Simulation summary

HfCrAgS4 (Cm) by DFT (r2SCAN) → energy above the ground-state hull 27 meV per atom, crystal binding energy relative to isolated atoms 4.68 eV per atom, theoretical density 5.46 g/cm3, E_form (SOC) -1.170 eV per atom
Ni5SnS2 (I4/mmm) by r²SCAN+rVV10 → optical absorption per unit volume of a small spherical particle in water between 400 and 700 nm 21 μm²/μm³, optical absorption per unit volume of a small spherical particle in water between 700 and 1350 nm 4.3 μm²/μm³
stillwellite-type NdSiBO5 (P3_1) by hybrid DFT (HSE06) (remark: 4f levels left out) → computed minimum vertical gap between the valence and conduction bands 7.25 eV
Ga3ZnMg4 (P4/mmm) by DFT (r2SCAN) → N_3d(EF) of Zn in states/(eV·Zn atom) 0.006, N_4s(EF) of Ga in states/(eV·Ga atom) 0.10, N_4p(EF) of Ga in states/(eV·Ga atom) 0.45
Y6BiS4 (Cmcm) by DFT (r2SCAN) → density of states at the Fermi energy including spin-orbit interaction 0.64 per eV per atom
VK2RbO4 (I-42m) by hybrid DFT (HSE06) → computed energy gap 5.44 eV
Ba2Na3B6O12F (P6_3/m) by DFT (r2SCAN) → mean atomic volume 12.3 Å³/atom; vs lab value: volume 12.32 Å³/atom (296 K, diffraction)
BiSnIr (F-43m) by DFT (r2SCAN) → R(450 nm) 44 %, R(550 nm) 55 %, R(633 nm) 53 %, R(650 nm) 54 %
BiInBa4 (C2/c) by DFT (r2SCAN) → 6s orbital population per Bi atom (occupied states) 1.9, bismuth 6s band centre (filled states only, Fermi level at zero) -10.41 eV, 6p orbital population per Bi atom (occupied states) 4.9, bismuth 6p band centre (filled states only, Fermi level at zero) -1.98 eV
CoLi4F6 (Cmcm) by r²SCAN+U → computed minimum vertical gap between the valence and conduction bands 4.39 eV
Zr2PtSi (Amm2) by DFT (r2SCAN) → L* 77, CIE 1976 a* coordinate -2, b* value 6, C* value in CIELAB color space 6
PuCuLiSe3 (Cmcm) by r²SCAN shifted to the HSE06 gap → n∞ 3.37, clamped-ion dielectric permittivity ε(∞) 11.4, real refractive index (589 nm) 2.31, Δn(λ → ∞) 0.925, double refraction for 589 nm light 1.923, direct optical absorption onset E_onset at 1 μm⁻¹ 0.94 eV
C15H16INO (P-1) by r²SCAN+rVV10 → energy above the ground-state hull 191 meV per atom, crystal binding energy relative to isolated atoms 4.85 eV per atom, theoretical density 1.71 g/cm3, E_form (SOC) -0.085 eV per atom
MoIr3Al2 (P4/mmm) by DFT (r2SCAN) → ε2^inter(3 eV) 19, ε2^inter(5 eV) 9.0
UInLiCl6 (P-31c) by hybrid DFT (HSE06) → max. abs. magnetic moment per U atom (within atomic spheres) 1.88 Bohr magnetons
Ga2Zn (I4/mmm) by DFT (r2SCAN) → theoretical density 6.85 g/cm3